HSE06 predicts that Nb2LiO5 [No. 2] has a calculated Eg of 1.30 eV.

r2SCAN gives the (010) surface of Ta4NbRe3 [Pmmm] a specific surface energy of 3.14 J/m2.

r2SCAN+rVV10 predicts that Ni2TaTe2 [No. 62] has a net magnetic moment μ of 0.00 Bohr magnetons per atom.

r2SCAN predicts that RhMgGe2 [No. 63] has a volumetric mass density of 6.84 g cm⁻³, a signed distance to the hull of all other phases (positive above) of 43 meV/atom, a cohesive energy (E_coh) of 4.14 eV atom⁻¹ and a density of states at the Fermi energy of 0.33 per eV per atom.

HSE06+D3 gives ordered CdSe0.5S0.5 [No. 115] an average volume per atom of 26.1 Å³/atom.

r2SCAN gives α′-V2NaO5 a calculated min. direct gap of 0.89 eV. In experiments on it, the optical gap is 0.9 eV (single crystal, 300 K, ellipsometry).

HSE06 gives TiZn2ON2 [No. 36] a calculated min. direct gap of 3.37 eV.

r2SCAN predicts that the Mo2W2V7(53-1) surface [No. 12] has a WF of 4.07 eV.

r2SCAN gives Nb2HfC3 [No. 164] a bulk modulus B0 of 289 GPa.

r2SCAN predicts that the Co4Fe5Ge(101) surface [No. 12] has a WF of 4.83 eV.

r2SCAN predicts that Ni13La3B2 [No. 191] has a G-modulus of 68 GPa and a Young's modulus of elasticity of 178 GPa.

derived from the RPA on the spins' coupling (on r2SCAN+U's orbitals) predicts that WLuO4 [No. 13] has a RPA energy of the ferromagnetic state relative to the most stable antiparallel order of 5.9 meV per magnetic atom.

r2SCAN gives AlInSr [No. 62] a calculated Eg of 0.00 eV.

HSE06 predicts that MgBaPF [No. 129] has a calculated Eg of 2.46 eV.

r2SCAN gives the chalcopyrite SnCdAs2(100) surface [No. 122] a specific surface energy of 0.61 J/m2.

r2SCAN gives Al2NbTi3 [No. 164] a ΔHf of -0.36 eV atom⁻¹.

r2SCAN+rVV10 gives Cd5Te4S [P3m1] a G-modulus of 13 GPa and a Young's modulus of elasticity of 36 GPa.

a learned potential, at 300 K with vibrations, on a structure that the potential relaxed and DFT didn't gives Co2ScSi2 [No. 139] a vibrationally corrected equilibrium volume at room temperature (machine learning interatomic potential) of 13.60 Å³/atom.

r2SCAN gives Cd2GeO4 [No. 227] a G-modulus of 53 GPa and a Young's modulus of elasticity of 143 GPa.

r2SCAN predicts that the (10-12) surface of Re2C [P63/mmc] has a specific surface energy of 3.99 J/m2.

r2SCAN+rVV10 gives layered LiMoO2 [R-3m] a volumetric mass density of 6.36 g cm⁻³, a signed distance to the hull of all other phases (positive above) of 98 meV/atom, a cohesive energy (E_coh) of 5.38 eV atom⁻¹ and a density of states at the Fermi energy of 0.23 per eV per atom.

r2SCAN+rVV10 predicts that rhombohedral Sb2Se3 [R-3m] has an average volume per atom of 27.2 Å³/atom. Experimentally, Sb2Se3 (Pnma) has a volume of 27.09 Å³/atom (diffraction).

anisotropic Eliashberg theory in r2SCAN gives Ni2BaP2 [No. 139] an anisotropic Eliashberg Tc (r2SCAN) of 3.7 K. Experimentally, it has a superconducting temperature of 4 K (122 type, approximate).

r2SCAN gives Ir2Ba4O9 [No. 150] (remark: the magnetic order is undecided) a largest atomic magnetic moment of 0.82 μB, a magnetization of 0.00 T and an energy gain of the FM state over the most stable alternative spin configuration of -2 meV per magnetic atom.